Computed values

Formula; Space group; Case; Theory; Remark; Result; experiment
AlBN2; P3m1; (11-20) surface, 4.3 Å film; r²SCAN; -; "⟨dNN⟩ 1.571 angstrom; geometric slab thickness excluding atomic radii 3.048 angstrom; closest atom–atom distance 1.425 angstrom"; -
alpha-gallium sesquioxide; -; (0001) face, 6.7 Å thick; HSE06@PBE; -; EA 3.66 eV; Ga2O3 (C2/m): electron affinity 4 eV (approximate)
ordered TiSi₀.₅Ge₀.₅; P6̄m2; (010) face, 3.5 Å thick; optB88-vdW; -; workfunction 4.34 eV; -
InGaAsBi; R3m; (112̄0) face, 11.0 Å thick; r²SCAN; -; EA 3.96 eV; -
TaNbN; P3m1; -; PBEsol; without LO-TO splitting; highest optical phonon frequency at Γ 560 cm⁻¹; -
ordered SrZr₀.₅Ti₀.₅O₃; I4/m; -; rigid-ion Morse (force field); -; volume 13.1 Å^3/atom; -
rock-salt zirconium(III) nitride; Fm3̄m; oxygen dopant on a nitrogen site (O_N), 1/16 substitution; PBE; doubtful: it includes the strain energy of another functional's geometry; substitutional energy -1.27 eV; -
diplatinum silicide; P6̄2m; (101̄0) face, 22.5 Å thick; r²SCAN; -; workfunction 5.15 eV; Pt2Si (I4/mmm): work function 5.6 eV
ordered Ta₀.₂₅Nb₀.₇₅; Fm3̄m; (110) face, 4.7 Å thick; PBE; -; "⟨dNN⟩ 2.705 angstrom; geometric slab thickness excluding atomic radii 2.190 angstrom; closest atom–atom distance 2.705 angstrom"; -
Ti₂TaVSi₈; C222; -; SevenNet-l3i5 (machine-learned potential); -; volume 13.9 Å^3/atom; -
Si3Ge3N8; R-3m; -; LDA; doubtful: it includes the strain energy of another functional's geometry; E_form -1.04 eV atom⁻¹; -
ordered W₀.₅Mo₀.₅S₂; P3̄m1; neutral sulfur antisite on the tungsten site (S_W), relative to the pure elements, supercell of 48 atoms; PET-OMAD-S+D3(BJ) (machine-learned potential); -; formation energy 5.31 eV; -
WGeSi; Amm2; neutral tungsten antisite on the germanium site (W_Ge) (next to 2 Ge, 3 Si and 5 W), relative to the pure elements, supercell of 24 atoms; r²SCAN+SOC; doubtful: it includes the strain energy of another functional's geometry; formation energy 2.53 eV; -
YScInN₃; P3m1; -; PBE; doubtful; hole conductivity effective mass (directional harmonic mean) 0.435 mₑ; -
CrVO3; R3c; -; r²SCAN+rVV10; not the ground state; volume 9.9 Å^3/atom; -
MnRuAs; P6̄2m; -; PBE; -; volume 14.8 Å^3/atom; volume 14.76 Å³/atom (diffraction)
MgLiSn; F4̄3m; (110) face, 6.7 Å thick; PBEsol; -; calculated bandgap 0.00 eV; -
LaNbGe3; P63/mmc; -; LDA; -; density of electronic states g(E) within roughly 0.4 eV on either side of the Fermi level 0.414 states/eV per atom; -
Zr₂AlN MAX phase; -; (101̄0) face, 8.5 Å thick; PBE; -; density of electronic states g(E) within roughly 0.2 eV on either side of the Fermi level 0.726 states/eV per atom; -
tungstia; Cmcm; tantalum dopant on a tungsten site (Ta_W), 1/8 substitution; PBE; -; "lattice constant a 5.507 angstrom; unit-cell parameter b 5.524 angstrom; c-axis lattice parameter 7.601 angstrom; average distance from the dopant site to its 6 nearest neighbors 1.992 angstrom; change in cell volume per atom 0.530 %"; -
CdSnTe2; P2/m; neutral Cd-on-Te antisite (site 2 of 4), 24-atom cell; PBE; -; "average outward displacement of the defect's nearest neighbors 0.016 angstrom; largest displacement of a host atom 0.149 angstrom"; -
rock-salt KCl; Fm-3m; (001) surface, 12.4 Å film; PBE0@PBE; -; valence band maximum below the vacuum level 7.66 eV; KCl (Fm-3m): ionisation energy 8.6 eV (slow-electron absorption)
ordered Mg₀.₅Hg₀.₅Se₀.₅Te₀.₅; R3m; neutral fluorine interstitial defect (Fᵢ), relative to the pure elements, supercell of 28 atoms; PBEsol; -; formation energy -3.45 eV; -
HfNi₂Si₂; I4/mmm; antimony dopant on a silicon site (Sb_Si), 1/10 substitution; r²SCAN+rVV10; -; substitutional energy 1.95 eV; -